{"compound": "wolframite-type magnesium tungstate", "space_group": "P2/c, No. 13", "measured": "band gap = 4.06 eV (wolframite, direct, optical absorption)", "method": "r2SCANh", "calculated minimum direct band gap [eV]": 4.77}
{"compound": "potassium tetracyanomercurate", "space_group": "Fd-3m, No. 227", "method": "r2SCAN0", "compression modulus [GPa]": 17}
{"compound": "orthorhombic BaZn2As2", "system": "r2SCAN-optimized structure", "measured": "BaZn2As2 (tetragonal ThCr2Si2-type (beta), I4/mmm): band gap = 0.23 eV (ceramic, four-probe dc conductivity)", "method": "DD-RSH-CAM with spin-orbit coupling", "calculated energy gap [eV]": 0.69}
{"compound": "half-Heusler hafnium nickel tin", "method": "vdW-DF-cx", "compression modulus [GPa]": 140}
{"compound": "KAsSe2", "space_group": "Cc, No. 9", "method": "r2SCAN meta-GGA", "ΔE_f [eV/atom]": -0.73}
{"compound": "diaspore (aluminium oxyhydroxide)", "measured": "volume = 7.37 Å³/atom (diffraction)", "method": "vdW-DF3-opt2", "atomic volume [A^3/atom]": 7.4}
{"compound": "diiron phosphide", "space_group": "P-62m, No. 189", "measured": "volume = 11.46 Å³/atom (diffraction)", "method": "revPBE+D3", "atomic volume [A^3/atom]": 10.6}
{"compound": "Li2WO3(TeO3)", "space_group": "P21/c", "method": "rVV10", "ΔE_f [eV/atom]": -2.04}
{"compound": "Co3Al2Si3O12 garnet", "method": "HSE06+D3", "remark": "D3 may have made this false; near a switch in D3", "compression modulus [GPa]": 193}
{"compound": "Al2W3O12", "space_group": "Pbcn", "method": "MS2", "remark": "without LO-TO splitting", "ω_max(Γ) [cm⁻¹]": 1058}
{"compound": "cotunnite-type PbBr2", "space_group": "Pnma", "measured": "formation enthalpy = -277.4 kJ/mol (298 K)", "method": "PBE+D3", "ΔE_f [eV/atom]": -0.92}
{"compound": "Ag8SnSe6", "space_group": "Pmn21, No. 31", "system": "r2SCAN-optimized structure", "measured": "band gap = 0.82 eV", "method": "HSE06 hybrid DFT", "remark": "it relaxed far from the starting structure", "calculated energy gap [eV]": 0.84}
{"compound": "1T-iron(II) iodide", "system": "r2SCAN+U+rVV10 relaxed structure", "method": "CAM-B3LYP", "calculated minimum direct band gap [eV]": 5.59}
{"compound": "vacancy-ordered double perovskite rubidium hexabromotellurate", "space_group": "Fm-3m, No. 225", "method": "DFT (PBEsol)", "atomic volume [A^3/atom]": 34.2}
{"compound": "bismuth tantalate", "space_group": "Pnna, No. 52", "measured": "BiTaO4 (phase not stated): static permittivity = 43.5 (ceramic, microwave frequency)", "method": "DFT (PBEsol)", "total (electronic + ionic) dielectric constant": 57.9}
{"compound": "Rb3Nb2AsSe11", "space_group": "Cc, No. 9", "measured": "volume = 29.12 Å³/atom (diffraction)", "method": "r2SCAN+rVV10", "atomic volume [A^3/atom]": 29.0}
{"compound": "lithium magnesium phosphate", "space_group": "Pnma, No. 62", "method": "r2SCAN+D3", "remark": "of the electrons alone, at long wavelengths", "real part of the refractive index": 1.61, "optical anisotropy Δn": 0.0188}
{"compound": "Cu3CdTi4O12", "space_group": "Im-3, No. 204", "method": "HSEsol", "remark": "in its own antiferromagnetic order", "net magnetization [Bohr magnetons per atom]": 0.00}
{"compound": "A15 Ti3Ir", "space_group": "Pm-3n, No. 223", "measured": "volume = 15.71 Å³/atom (diffraction)", "method": "BEEF-vdW", "atomic volume [A^3/atom]": 15.8}
{"compound": "Na3MoO4Cl", "space_group": "P4/nmm, No. 129", "measured": "a = 7.494, c = 5.341 Å (296 K, diffraction)", "method": "DFT (PBEsol)", "cell parameter a [Å]": 7.482, "c lattice constant [Å]": 5.316}
{"compound": "Sr3Cu2Sc2O5S2", "space_group": "I4/mmm, No. 139", "system": "r2SCAN-optimized structure", "measured": "band gap = 3.3 eV (polycrystal, 295 K, diffuse reflectance)", "method": "CAM-B3LYP", "calculated minimum direct band gap [eV]": 6.02}
{"compound": "Nb3Au", "space_group": "Pm-3n", "measured": "volume = 17.66 Å³/atom (diffraction)", "method": "revPBE+D3", "atomic volume [A^3/atom]": 17.0}
{"compound": "YbCd6", "space_group": "I23, No. 197", "method": "DFT (PBEsol)", "ΔE_f [eV/atom]": -0.21}
{"compound": "lithium iodate", "space_group": "P63, No. 173", "measured": "volume = 13.44 Å³/atom (diffraction)", "method": "r2SCAN+D4", "atomic volume [A^3/atom]": 13.1}